Computed values

* tetragonal Tl2TeBr6 (P4/mnc, no. 128): AM05 lattice constant a 7.464 Å, lattice constant c 11.151 Å [experiment: a = 7.468, c = 10.682 Å (diffraction)]
* rhombohedral In(OH)3 (R-3, no. 148): optB88-vdW lattice constant a 11.380 Å, lattice constant c 6.892 Å
* kagome Fe3Sn2 (R-3m, no. 166): vdW-DF2 lattice constant a 5.499 Å, lattice constant c 20.490 Å [experiment: a = 5.344, c = 19.845 Å (rhombohedral)]
* C15 ScAl2: r2SCAN0 lattice constant a 7.544 Å [experiment: a = 7.58 Å (powder XRD)]
* orthorhombic BaI2 (Pnma): r2SCAN lattice constant a 8.995 Å, lattice constant b 5.377 Å, lattice constant c 10.807 Å [experiment: a = 8.922, b = 5.304, c = 10.695 Å (diffraction, on the paper's own axes)]
* LBO (LiB3O5) (Pna21): r2SCAN+rVV10 lattice constant a 8.327 Å, lattice constant b 7.329 Å, lattice constant c 5.168 Å [experiment: a = 8.46, b = 7.381, c = 5.17 Å (248 K, diffraction, on the paper's own axes)]
* orthorhombic SrSn2Se4 (Fdd2, no. 43): PBE0 (remark: it relaxed far from the starting structure) lattice constant a 21.380 Å, lattice constant b 21.241 Å, lattice constant c 15.507 Å [experiment: a = 21.892, b = 21.893, c = 13.547 Å (293 K, diffraction, on the paper's own axes)]
* tetragonal Nd4InSbS9 (P4_32_12, no. 96): HSEsol lattice constant a 10.071 Å, lattice constant c 27.680 Å [experiment: a = 10.072, c = 27.829 Å (293 K, diffraction)]
* catangasite (Ca3Ga3TaSi2O14): r2SCAN+rVV10 lattice constant a 8.067 Å, lattice constant c 4.968 Å [experiment: a = 8.098, c = 4.977 Å (single crystal, 100 K, single-crystal X-ray diffraction)]
* beta-PbO2 (P42/mnm): HSEsol lattice constant a 4.923 Å, lattice constant c 3.347 Å [experiment: a = 4.946, c = 3.379 Å (rutile)]
* half-Heusler LiCdP: BEEF-vdW lattice constant a 6.155 Å [experiment: a = 6.087 Å (MgAgAs type)]
* monoclinic InCl3 (C2/m, no. 12): LDA lattice constant a 6.333 Å, lattice constant b 10.947 Å, lattice constant c 6.105 Å, cell angle β 109.68 degrees [experiment: a = 6.415, b = 11.09, c = 6.292 Å (229.99 K, X-ray diffraction, on the paper's own axes)]
* cubic CaB6 (Pm-3m, no. 221): rVV10 lattice constant a 4.142 Å [experiment: a = 4.145 Å (cubic)]
* tetragonal YAg2 (I4/mmm, no. 139): vdW-DF2 lattice constant a 3.878 Å, lattice constant c 9.443 Å [experiment: a = 3.701, c = 9.201 Å (MoSi2 type)]
* trigonal Ba5Ta4O15 (P-3m1, no. 164): r2SCAN lattice constant a 5.812 Å, lattice constant c 11.887 Å [experiment: a = 5.789, c = 11.82 Å (298 K, powder X-ray diffraction)]
* hexagonal GdAgGe (P-62m, no. 189): HSE06 lattice constant a 7.201 Å, lattice constant c 4.264 Å [experiment: a = 7.154, c = 4.237 Å (single crystal, single-crystal X-ray diffraction)]
* antifluorite Na2Te: SCAN lattice constant a 7.241 Å [experiment: a = 7.329 Å (antifluorite)]
* rock-salt CsH (Fm-3m): r2SCAN lattice constant a 6.399 Å [experiment: a = 6.38 Å (NaCl type (B1))]
* Pt2Al3 (P-3m1): LDA lattice constant a 4.174 Å, lattice constant c 5.147 Å [experiment: a = 4.209 Å (hexagonal)]
* tetragonal BaMn2As2 (I4/mmm, no. 139): MS2 lattice constant a 4.108 Å, lattice constant c 13.320 Å [experiment: a = 4.169, c = 13.473 Å (tetragonal ThCr2Si2-type, single crystal, 293 K, single-crystal x-ray diffraction)]
* K2Ce(PO4)2 (I41/amd): PBE0 lattice constant a 6.830 Å, lattice constant c 17.721 Å [experiment: a = 7.032, c = 16.68 Å (diffraction)]
* scheelite-type BaWO4 (I4_1/a, no. 88): r2SCAN+D4 lattice constant a 5.626 Å, lattice constant c 12.627 Å [experiment: a = 5.614, c = 12.715 Å (tetragonal)]
* monoclinic KEuGeS4 (P2_1, no. 4): r2SCAN+D3 lattice constant a 6.619 Å, lattice constant b 6.668 Å, lattice constant c 8.509 Å, cell angle β 107.71 degrees
* CdI2-type VCl2 (P-3m1): optB88-vdW lattice constant a 3.520 Å, lattice constant c 5.834 Å [experiment: a = 3.6, c = 5.84 Å (CdI2 type, 298 K)]